Simulation summary

crystal	symmetry	case	functional	remark	result	measured
CsCO3	R-3c	-	SevenNet-0 (machine-learned potential)	-	formation energy -1.5 eV/atom	-
P (elemental phosphorus)	R-3m, no. 166	-	LDA	-	volume 22 Å³/atom	P (Cmce): volume = 19.03 Å³/atom (293 K, diffraction)
SrW2O6	C2/m	-1% biaxial strain in the (001) plane	HSE06	-	volume 14 Å³/atom	-
CoAl2	Fm-3m, no. 225	-	SCAN	-	density of states within about 0.2 eV of the Fermi level 0.584 states/eV per atom; mean Fermi velocity 6.029 10⁵ m/s	-
Rb2PoCl6	I4/m, no. 87	-	LDA	-	hole mass (harmonic mean over directions) 1.510 m_e	-
1T-tantalum(IV) selenide	-	-2% uniaxial strain along [1-100]	rVV10	-	lowest optical phonon at the zone centre (negative if imaginary) 137.2 cm⁻¹	-
In4N3As	Pm, no. 6	on the lattice of In4N3P	PET-OMat-S (machine-learned potential)	without LO-TO splitting	highest zone-center phonon 515 cm-1	-
Y4AuZn	P4/mmm, no. 123	-	MACE-MPA-0 (machine-learned potential)	-	bulk modulus 53 GPa	-